RPBE gives cubic Si4GeC3 (space group P-43m) (remark: doubtful) an electronic density of states near the Fermi level (within about 0.4 eV) of 0.097 states/eV per atom.
WC predicts that a bismuth-for-selenium substitution (next to 3 Mo) in hexagonal NbMoSe4 (space group P-6m2) (25% Bi) has an electronic density of states near the Fermi level (within about 0.4 eV) of 0.693 states/eV per atom.
PBE predicts that cubic MnGa4 (space group Im-3m) has an electronic density of states near the Fermi level (within about 0.4 eV) of 0.352 states/eV per atom and a highest spin moment of any atom of 1.209 μ_B. When it is measured, the ordered moment is 0.8 μB (for Mn, at 1.5 K, by neutron powder diffraction, on a polycrystal).
PBEsol predicts that a tin-for-phosphorus substitution in monoclinic Mo2PAs3 (space group Cm) (1 in 6) has an electronic density of states near the Fermi level (within about 0.4 eV) of 0.360 states/eV per atom.
LAK predicts that a copper-for-iridium substitution in hexagonal Co3Ir (space group P63/mmc) (1 in 6) has an electronic density of states near the Fermi level (within about 0.4 eV) of 0.709 states/eV per atom, a near-E_F spin polarization of -63.87 %, a total magnetization of the cell of 39.73 μ_B and a highest spin moment of any atom of 2.058 μ_B.
PBE predicts that Sc substituting for Zr in ZrW2 (space group Fd-3m) (12.5% Sc) has an electronic density of states near the Fermi level (within about 0.4 eV) of 0.544 states/eV per atom.
AM05 gives a ruthenium-for-cobalt substitution in trigonal CoPtCu (space group P3m1) (25% Ru) an electronic density of states near the Fermi level (within about 0.4 eV) of 1.001 states/eV per atom, a near-E_F spin polarization of -38.14 %, a total magnetization of the cell of 7.231 μ_B and a highest spin moment of any atom of 1.864 μ_B.
LDA gives a neutral Br-on-P antisite in RbTiPBr2 (space group P-6m2) (35-atom cell) an electronic density of states near the Fermi level (within about 0.4 eV) of 0.273 states/eV per atom.
PBE gives a hafnium-for-niobium substitution in rhombohedral TiNbRu4Al2 (space group R-3m) (1 in 4) (remark: doubtful) an electronic density of states near the Fermi level (within about 0.4 eV) of 0.548 states/eV per atom.
RPBE predicts that PbRuO3 (space group I4/mcm) has an electronic density of states near the Fermi level (within about 0.4 eV) of 0.614 states/eV per atom, a near-E_F spin polarization of -24.54 % and a highest spin moment of any atom of 0.844 μ_B.
PBE gives orthorhombic V2RhCoGe2 (space group Pmn21) an electronic density of states near the Fermi level (within about 0.4 eV) of 0.932 states/eV per atom.
PBE predicts that a tin-for-zirconium substitution (site 2 of 2) in hexagonal Zr3MoN4 (space group P-6m2) (1 in 12) has an electronic density of states near the Fermi level (within about 0.4 eV) of 0.595 states/eV per atom.
PBE+D3(BJ) gives a neutral rhenium-on-molybdenum antisite defect (site 1 of 2) in orthorhombic WMo2ReSe8 (space group Pmm2) (24-atom cell) an electronic density of states near the Fermi level (within about 0.4 eV) of 0.344 states/eV per atom.
PBEsol gives a tellurium-for-antimony substitution (next to 4 In) in rhombohedral InGaSb2 (space group R3m) (25% Te) (remark: doubtful) an electronic density of states near the Fermi level (within about 0.4 eV) of 0.349 states/eV per atom.
revTPSS gives rhombohedral PtNi3Si4 (space group R3) an electronic density of states near the Fermi level (within about 0.4 eV) of 0.381 states/eV per atom.
r²SCAN predicts that a neutral iridium-on-rhenium antisite defect (site 1 of 2) in tetragonal Re3Ir (space group I4/mmm) (32-atom cell) has an electronic density of states near the Fermi level (within about 0.4 eV) of 0.739 states/eV per atom.